Computed values

v2-sregTM predicts that S2 Te4 V3 [P3m1] (ferromagnetic) has a density of states within about 0.4 eV of the Fermi level of 0.654 states/eV per atom, a spin polarisation near the Fermi level of 1.57 % and a largest spin moment on one atom of 1.142 μB.

rev-vdW-DF2 gives CsCl-type FeAl (+0.8% isotropic strain within the (111) plane) a net moment of 0.32 μB per atom.

r2SCAN+D3(BJ) predicts that C6 N6 O3 [P21] (P = 6 GPa) has a lattice constant a of 4.997 Å, a lattice constant b of 7.617 Å, a lattice constant c of 8.260 Å, a density of 2.213 g/cm³, a mean distance to the nearest neighbour of 1.253 Å and a shortest distance from N to its first shell of neighbours of 1.149 Å. Measurements on C6 N6 O3 (P21) find a = 6.093, b = 7.504, c = 9.297 Å (293 K, on the paper's own axes).

DFT-PBEsol gives Co1 Pt6 Sn1 [P4/mmm] (-1% isotropic strain within the (001) plane) (remark: doubtful) a magnetocrystalline anisotropy (positive for an easy axis) of -0.038 meV/atom and a magnetocrystalline anisotropy per volume (positive for an easy axis) of -0.411 MJ/m³.

DFT-PBEsol gives La2 O3 [P-3m1] (in the unit cell of Pu2O3) a bulk modulus of 208 GPa. As measured, unstrained La2 O3 (A-type hexagonal, P-3m1) has a bulk modulus of 113 GPa.

SevenNet-l3i5 (machine-learned potential) predicts that Cu4 In3 Sb1 Sn2 [P3m1] has an energy of formation of 0.01 eV per atom.

DFT-PBEsol predicts that Sc3BiSeS5 [P21/m] has an energy of formation of -1.51 eV per atom.

WC gives Cu2 Ga1 S4 Ti1 [I-4] a calculated band gap of 0.00 eV.

MACE-MPA-0 (machine-learned potential) gives NbMoCu2Al4 [C2] an energy of formation of -0.22 eV per atom.

DD-r2SCANH predicts that C6Cl4S4 [P21/c] (-1.2% uniaxial strain along [001]) has a calculated smallest direct gap of 3.202 eV.

DFT-r2SCAN gives NiF2 [Pa-3] (on the lattice of PdF2) a mean distance to the nearest neighbour of 2.160 Å and a mean distance from the Ni site to its 6 nearest neighbours of 2.160 Å.

DFT-HSE06 gives Co1 O8 Sr4 Ti1 [Cmmm] (P = 8 GPa) a largest spin moment on one atom of 0.991 μB.

Hartree-Fock predicts that O6 Sb2 Se1 [Ccce] has a calculated smallest direct gap of 9.458 eV.

DFT-r2SCAN gives Cd2 Hf3 O8 [C2/m] a mean distance from the Hf site to its 6 nearest neighbours of 2.084 Å.

DFT-r2SCAN predicts that Ta1 Zr5 [P-62m] (in the unit cell of Ti5Ta) has a density of states within about 0.2 eV of the Fermi level of 1.049 states/eV per atom.

v2-sregTM predicts that Fe1 O6 Sr2 Ta1 [P4/mmm] (+3% isotropic strain within the (001) plane) has a calculated band gap of 0.00 eV. Experimentally, Fe1 O6 Sr2 Ta1 (alloy, Pnma) has a band gap of 2.08 eV (nanostructure, diffuse reflectance).

DFT-HSE06 gives Ni3Fe3Cu2 [Cmmm] a calculated band gap of 0.00 eV.

DFT-r2SCAN gives Al1 In5 N4 P2 [P3m1] (under uniaxial strain of -2% in the [11-20] direction) a volume of 17.6 Å³ per atom.

DFT (LDA) predicts that Sc5Co4Ge [P4/mmm] has a net moment of 0.00 μB per atom.

rVV10 gives C7H7FO4 [P-1] a volume of 9.5 Å³ per atom.

DFT-PBEsol gives Al3 Co1 Rh2 [P4/mmm] an elastic constant C13 of 135.9 GPa, an elastic constant C33 of 351.7 GPa, an elastic constant C44 of 128.0 GPa, a largest spin moment on one atom of 0.276 μB, a Poisson's ratio (Hill average) of 0.263 and a longitudinal speed of sound in a polycrystal of 6.860 km/s.

r2SCAN+rVV10 gives ScMnGe [I4/mmm] a net moment of 1.31 μB per atom.

PET-OMat-S (machine-learned potential) predicts that Cr4 V1 W1 [Pmma] has a bulk modulus of 228 GPa.

PET-MAD-S 1.6+D3(BJ) (machine-learned potential) predicts that F6 Mg1 Sr1 Zn1 [P312] (-1% isotropic strain within the (0001) plane) has an energy relative to the unstrained cell of 0.996 meV/atom and a mean in-plane stress, positive in tension of -1.182 GPa.

MACE-MPA-0 (machine-learned potential) gives La1 O4 Sc1 Sr1 [I4mm] an energy of formation of -3.41 eV per atom.

DFT-HSE06 gives Cr3 N6 Nb1 Zr2 [P3m1] a calculated band gap of 0.00 eV.

AM05 predicts that Au2 Ti1 [I4/mmm] (-1.5% isotropic strain within the (110) plane) has a mean Fermi velocity of 1.607 10⁵ m/s.

MACE-MPA-0 (machine-learned potential) gives Eu3 Sn1 Te5 Zn1 [R3m] (+3% isotropic strain within the (0001) plane) a volume of 33.7 Å³ per atom.

DFT-HSE06 predicts that Be3Mg3SeTe5 [P3m1] (remark: doubtful) has a mean electron mass of 0.43 electron masses.

DFT-HSE06 predicts that Ba1 Se3 Ti1 [Pm-3m] has an energy of formation of -1.59 eV per atom.

rev-vdW-DF2 predicts that C2 Si1 Ti1 [Pmm2] has a volume of 11.3 Å³ per atom.

DFT-PBEsol gives Rh3IrAl4 [P4/mmm] (+1% biaxial strain in the (110) plane) a volume of 13.3 Å³ per atom.